1. CoSe (space group P6₃/mmc), external pressure of 2 GPa: PET-OMat-S (machine-learned potential) volume 14.5 Å³ per atom [measured: CoSe (P63/mmc) at ambient pressure: volume = 15.12 Å³/atom (diffraction)]
2. Nb₃GeS₄O (space group P6̄m2): DFT-PBE volume 19.3 Å³ per atom
3. ZrV2N3 (space group I4/mmm): DFT-PBE volume 10.1 Å³ per atom
4. Hf₂GeSiTe₂ (space group P4̄m2), +3% (001) biaxial strain: PET-MAD-S 1.6 (machine-learned potential) (remark: doubtful: it relaxed to a cell whose proportions differ from the given one's by over 8%) volume 23.2 Å³ per atom
5. In₂AlGaSb₂As₂ (space group Fmm2): MACE-MPA-0 (machine-learned potential) volume 29.6 Å³ per atom
6. Ti₆AlSiC₄ (space group P6̄m2), external pressure of 2 GPa: DFT-PBE volume 12.3 Å³ per atom
7. BC8 Sn: GFN1-xTB (tight binding) volume 30.0 Å³ per atom [measured: Sn (I41/amd): volume = 27.06 Å³/atom (298 K, diffraction)]
8. SnGeSi₆ (space group Amm2), -1.6% [010] uniaxial strain: DFT-PBE volume 22.3 Å³ per atom
9. beta-Si₃N₄ (space group P6₃/m): PET-OMAD-S (machine-learned potential) volume 10.5 Å³ per atom [measured: volume = 10.39 Å³/atom (200 K, diffraction)]
10. NaInGeS₄ (space group P6₃), external pressure of 2 GPa: DFT-PBE volume 28.1 Å³ per atom
11. H2CdO2 (space group P-3m1), -1% uniaxial strain along [0001]: PBE+D3(BJ) volume 10.0 Å³ per atom [measured: unstrained H2CdO2 (Cm): volume = 9.85 Å³/atom (diffraction)]
12. cubic CdS (space group F4̄3m): DFT-PBE volume 26.0 Å³ per atom [measured: volume = 24.81 Å³/atom (diffraction)]